Q: What does PBE+D3(BJ) give for V2Mo2O11 in R-3m (-0.5% uniaxial strain along [0001])?
A: The volume is 14.0 Å³ per atom.

Q: What does PBE+U give for Cs2K4Ni2O5 in P42/mnm?
A: The net magnetic moment is 0.00 μB per atom.

Task: estimate the MS2 result for WSSe in P-3m1 (uniaxially strained by -1.5% along [11-20]).
Answer: calculated band gap 0.80 eV
In the lab, WSSe (P3m1) shows an optical gap of 1.89 eV (film, 1 layer, 4 K, reflectance contrast and photoluminescence).

Task: estimate the r2SCAN meta-GGA result for CsKH6SnO6 in R3.
Answer: mean electron effective mass 0.43 electron masses